Computed values

DFT (LDA) run on Hg₅S₄Te [I-4m2, no. 119] (remark: doubtful) finished: elastic stiffness c44 = 12.57 GPa, ν_VRH = 0.410, isotropic aggregate VP = 3.100 km s⁻¹, aggregate shear-wave velocity VS = 1.212 km s⁻¹, Debye temperature from elastic constants = 137.2 K
PET-OMat-S (machine-learned potential) run on TaSiC₂ [P6₃mc, no. 186] finished: elastic stiffness c44 = 57.24 GPa
PET-OMat-S (machine-learned potential) run on TaCu [P-6m2, no. 187] finished: elastic stiffness c44 = 55.19 GPa
MACE-MPA-0 (machine-learned potential) run on NbCo6Ge6 [P6/mmm] finished: elastic stiffness c44 = 60.83 GPa
DFT-r2SCAN run on YGa₃ [Pm-3m, no. 221], at the lattice parameters of YAl₃ finished: elastic stiffness c44 = 41.85 GPa, ν_VRH = 0.258, isotropic aggregate VP = 4.497 km s⁻¹, aggregate shear-wave velocity VS = 2.570 km s⁻¹, Debye temperature from elastic constants = 318.0 K
PET-OMAD-S (machine-learned potential) run on Ga2CS [P3m1] finished: elastic stiffness c44 = 35.98 GPa, ν_VRH = 0.242, isotropic aggregate VP = 5.828 km s⁻¹, aggregate shear-wave velocity VS = 3.399 km s⁻¹, Debye temperature from elastic constants = 447.2 K
DFT-PBE run on PdIn [Pm-3m, no. 221] finished: elastic stiffness c44 = 42.70 GPa, ν_VRH = 0.392, isotropic aggregate VP = 3.814 km s⁻¹, aggregate shear-wave velocity VS = 1.605 km s⁻¹, Debye temperature from elastic constants = 205.2 K
PET-OMat-S+D3(BJ) (machine-learned potential) run on In₃GaS₄ [P3m1, no. 156], at the lattice parameters of In₃GaSe₄ finished: elastic stiffness c44 = 5.90 GPa, ν_VRH = 0.096
revPBE run on Au (gold) finished: elastic stiffness c44 = 24.79 GPa, ν_VRH = 0.433, isotropic aggregate VP = 2.901 km s⁻¹, aggregate shear-wave velocity VS = 0.995 km s⁻¹, Debye temperature from elastic constants = 127.3 K; vs measured: C44 = 42 GPa (fcc), Poisson's ratio = 0.42 (fcc, as drawn), longitudinal speed of sound = 3.24 km/s (approximate), transverse speed of sound = 1.19 km/s (polycrystal), Debye temperature = 175 K (from electrical resistivity)
MACE-MPA-0 (machine-learned potential) run on CdCu₃S₂Se₂ [P3m1, no. 156], 8 GPa finished: elastic stiffness c44 = 8.67 GPa
PET-OMat-S (machine-learned potential) run on Cs₄LiFeBr₈ [P4/mmm, no. 123] finished: elastic stiffness c44 = 1.86 GPa
SevenNet-0 (machine-learned potential) run on Hf₂Ta₅C₇ [I4/mmm, no. 139] finished: elastic stiffness c44 = 97.73 GPa
MACE-MPA-0+D3(BJ) (machine-learned potential) run on MgCd₂ZnSe₄ [P3m1, no. 156] finished: elastic stiffness c44 = 11.32 GPa
GFN1-xTB (tight binding) run on In5GaP6 [P3m1] finished: elastic stiffness c44 = 21.79 GPa
PET-OMat-S (machine-learned potential) run on GeSnSeTe [R3m, no. 160] finished: elastic stiffness c44 = 20.68 GPa, ν_VRH = 0.259, isotropic aggregate VP = 2.986 km s⁻¹, aggregate shear-wave velocity VS = 1.703 km s⁻¹, Debye temperature from elastic constants = 184.5 K
PET-OMat-S (machine-learned potential) run on CdCaO₂ [P-4m2, no. 115] finished: elastic stiffness c44 = 29.47 GPa, ν_VRH = 0.390, isotropic aggregate VP = 4.962 km s⁻¹, aggregate shear-wave velocity VS = 2.109 km s⁻¹, Debye temperature from elastic constants = 273.4 K
PET-MAD-S 1.6 (machine-learned potential) run on ZnSiN2 [P3m1] finished: elastic stiffness c44 = 83.50 GPa
MACE-MPA-0 (machine-learned potential) run on Mg₂BeZnTe₄ [R3m, no. 160] finished: elastic stiffness c44 = 14.28 GPa, ν_VRH = 0.330, isotropic aggregate VP = 4.000 km s⁻¹, aggregate shear-wave velocity VS = 2.017 km s⁻¹, Debye temperature from elastic constants = 216.0 K
PET-OMat-S (machine-learned potential) run on Li₂Pt [P6/mmm, no. 191], at the lattice parameters of Li₂Zn finished: elastic stiffness c44 = 7.56 GPa, ν_VRH = 0.312
PET-OMAD-S (machine-learned potential) run on Sn4ZnSe5 [I4/mmm] finished: elastic stiffness c44 = 6.55 GPa, ν_VRH = 0.320
MACE-MPA-0 (machine-learned potential) run on Fe₂Co₂Pt [I4mm, no. 107] (remark: doubtful: it relaxed to a cell whose proportions differ from the given one's by over 8%) finished: elastic stiffness c44 = 127.5 GPa
MACE-MPA-0 (machine-learned potential) run on Li₈IrO₆ [P6₃cm, no. 185] finished: elastic stiffness c44 = 33.12 GPa, ν_VRH = 0.302, isotropic aggregate VP = 5.268 km s⁻¹, aggregate shear-wave velocity VS = 2.808 km s⁻¹, Debye temperature from elastic constants = 433.0 K
PET-MAD-S 1.6+D3(BJ) (machine-learned potential) run on Sn₃S₅Se [P3m1, no. 156] finished: elastic stiffness c44 = 10.59 GPa, ν_VRH = 0.262
optB88-vdW run on HgCd3S3Se [P3m1] finished: elastic stiffness c44 = 11.66 GPa, ν_VRH = 0.386, isotropic aggregate VP = 3.703 km s⁻¹, aggregate shear-wave velocity VS = 1.597 km s⁻¹, Debye temperature from elastic constants = 178.7 K
MACE-MPA-0 (machine-learned potential) run on Ba₄Zr₃SnO₁₂ [P4/mmm, no. 123] finished: elastic stiffness c44 = 76.96 GPa, ν_VRH = 0.256, isotropic aggregate VP = 6.433 km s⁻¹, aggregate shear-wave velocity VS = 3.686 km s⁻¹, Debye temperature from elastic constants = 491.6 K
PET-OMAD-S (machine-learned potential) run on hexagonal tungsten silicide finished: elastic stiffness c44 = 126.7 GPa, ν_VRH = 0.239, isotropic aggregate VP = 6.305 km s⁻¹, aggregate shear-wave velocity VS = 3.693 km s⁻¹, Debye temperature from elastic constants = 514.2 K; vs measured: WSi2 (I4/mmm): Poisson's ratio = 0.14, Debye temperature = 715 K
PET-OMat-S (machine-learned potential) run on HfNiSi4 [R-3m] finished: elastic stiffness c44 = 75.96 GPa
MACE-MPA-0 (machine-learned potential) run on CaPbHf2O6 [P4/mmm] finished: elastic stiffness c44 = 62.56 GPa, ν_VRH = 0.289, isotropic aggregate VP = 5.831 km s⁻¹, aggregate shear-wave velocity VS = 3.177 km s⁻¹, Debye temperature from elastic constants = 437.1 K
DFT-PBEsol run on Pb₂SnS₃ [P-3m1, no. 164] (remark: doubtful) finished: elastic stiffness c44 = 51.60 GPa, ν_VRH = 0.266, isotropic aggregate VP = 3.870 km s⁻¹, aggregate shear-wave velocity VS = 2.187 km s⁻¹, Debye temperature from elastic constants = 247.5 K
DFT-PBE run on Rh (elemental rhodium) finished: elastic stiffness c44 = 187.3 GPa, ν_VRH = 0.250, isotropic aggregate VP = 6.185 km s⁻¹, aggregate shear-wave velocity VS = 3.573 km s⁻¹, Debye temperature from elastic constants = 489.6 K; vs measured: C44 = 184.1 GPa (single crystal, 300 K), Poisson's ratio = 0.258, longitudinal speed of sound = 6.194 km/s (298 K), transverse speed of sound = 3470 m/s, Debye temperature = 480 K (fcc)
MACE-MPA-0 (machine-learned potential) run on ScInGa2O6 [R3] finished: elastic stiffness c44 = 68.78 GPa, ν_VRH = 0.316, isotropic aggregate VP = 6.891 km s⁻¹, aggregate shear-wave velocity VS = 3.576 km s⁻¹, Debye temperature from elastic constants = 531.6 K
MACE-MPA-0 (machine-learned potential) run on Fe₂Co₆NiSi₃ [I4/mmm, no. 139] finished: elastic stiffness c44 = 142.7 GPa, ν_VRH = 0.359, isotropic aggregate VP = 6.550 km s⁻¹, aggregate shear-wave velocity VS = 3.070 km s⁻¹, Debye temperature from elastic constants = 463.2 K